DFT results

Compound; Space group; Functional; Volume [Å³/atom]; lab value
Tb2InGe2; P4/mbm; r2SCAN meta-GGA; 22.8; volume 22.50 Å³/atom (120 K, diffraction)